{"formula": "aluminum nitride (AlN)", "xc": "RPBE+D3(BJ)", "hole effective mass m_h* harmonically averaged over directions [m₀]": 0.671}
{"formula": "Li3Sb", "sg": "Fm-3m", "case": "-1.6% biaxial strain in the (001) plane", "xc": "LDA", "hole effective mass m_h* harmonically averaged over directions [m₀]": 0.272, "strain energy E_s [meV/atom]": 1.382, "average in-plane normal stress (+ tensile, − compressive) [GPa]": -0.841}
{"formula": "Li4ClF3", "sg": "Pm-3m", "xc": "PBEsol", "hole effective mass m_h* harmonically averaged over directions [m₀]": 1.234}
{"formula": "aluminum arsenide (AlAs)", "case": "-1% [001] uniaxial strain", "xc": "PBE+D3", "remark": "doubtful", "hole effective mass m_h* harmonically averaged over directions [m₀]": 0.237, "strain energy E_s [meV/atom]": 0.501, "uniaxial stress σ (positive in tension) [GPa]": -0.688}
{"formula": "rock-salt silver(I) chloride", "case": "at 2 GPa", "xc": "r2SCAN", "hole effective mass m_h* harmonically averaged over directions [m₀]": 0.679}
{"formula": "InGaN2", "sg": "No. 166", "xc": "PBE", "remark": "doubtful", "hole effective mass m_h* harmonically averaged over directions [m₀]": 0.615}
{"formula": "In2AlAs3", "sg": "No. 44", "case": "at the lattice parameters of In2AlP3", "xc": "PBEsol", "hole effective mass m_h* harmonically averaged over directions [m₀]": 0.145}
{"formula": "cubic strontium chloride", "xc": "LDA", "hole effective mass m_h* harmonically averaged over directions [m₀]": 0.997}
{"formula": "GeSiC2", "sg": "No. 187", "case": "-2% [1-100] uniaxial strain", "xc": "PBE+D3", "remark": "doubtful", "hole effective mass m_h* harmonically averaged over directions [m₀]": 0.557}
{"formula": "CaZn2P2", "sg": "No. 164", "xc": "LDA (VWN)", "hole effective mass m_h* harmonically averaged over directions [m₀]": 0.210}
{"formula": "BeTe", "sg": "F-43m", "case": "+1% uniaxial strain along [111]", "xc": "RPBE+D3", "hole effective mass m_h* harmonically averaged over directions [m₀]": 0.273}
{"formula": "NaTlS2", "sg": "No. 166", "xc": "LDA", "hole effective mass m_h* harmonically averaged over directions [m₀]": 0.703}
{"formula": "ZnGeN2", "sg": "R-3m", "case": "-2.4% biaxial strain in the (0001) plane", "xc": "PBE", "remark": "doubtful", "hole effective mass m_h* harmonically averaged over directions [m₀]": 0.614}
{"formula": "Cs3RbH4", "sg": "No. 221", "xc": "PBEsol", "hole effective mass m_h* harmonically averaged over directions [m₀]": 0.574, "polycrystalline shear modulus in the Voigt-Reuss-Hill approximation [GPa]": 7.76, "E_VRH [GPa]": 18.76, "highest zone-center phonon frequency of the computed cell [cm^-1]": 523.1, "E_mix (ref. CsH and RbH, both Fm-3m) [meV/atom]": 7.87, "ν_VRH": 0.208}
{"formula": "ZnTe", "sg": "F-43m", "case": "at 2 GPa", "xc": "PBEsol", "hole effective mass m_h* harmonically averaged over directions [m₀]": 0.192, "polycrystalline shear modulus in the Voigt-Reuss-Hill approximation [GPa]": 24.29, "E_VRH [GPa]": 64.29, "single-crystal elastic constant C11 [GPa]": 81.18, "single-crystal elastic constant C12 [GPa]": 50.35, "measured": "ZnTe (F-43m) at ambient pressure: shear modulus = 23.4 GPa, C11 = 71.3 GPa (300 K); ZnTe (cubic, F-43m) at ambient pressure: C12 = 40.7 GPa; ZnTe (zincblende, F-43m) at ambient pressure: hole mass = 0.65 m_e, Young's modulus = 64 GPa (isotropic polycrystal average)"}
{"formula": "InBN2", "sg": "No. 115", "xc": "PBE", "hole effective mass m_h* harmonically averaged over directions [m₀]": 0.283}